Simulation summary

Compound	Symmetry	System	lab value	Method	Volume [Å³ per atom]
cubic InN	-	-	InN (P63mc): volume 15.39 Å³/atom (diffraction)	DFT (r2SCAN)	16
monoclinic Sc3Tl2InS6	#12	-	-	r²SCAN+rVV10	23
rhombohedral BaPtZnIn	#160	+0.75% [0001] uniaxial strain	-	HSE12s+SOC	27
rhombohedral InBP2	#160	+2.4% [1-100] uniaxial strain	-	DFT (r2SCAN)	19
orthorhombic Cu2GeSe3	-	(010)-plane biaxial strain: +0.5%	unstrained Cu2GeSe3 (Cc): volume 21.48 Å³/atom (293 K, diffraction)	DFT-PBEsol	21
triclinic Li2AcAlTeSe2S	#1	-	-	MACE-MPA-0 (machine-learned potential)	25
tetragonal Ga4Pb	#87	-	-	DFT (r2SCAN)	21
CaSiF6	Fm-3m	-	-	hybrid DFT (HSE06)	15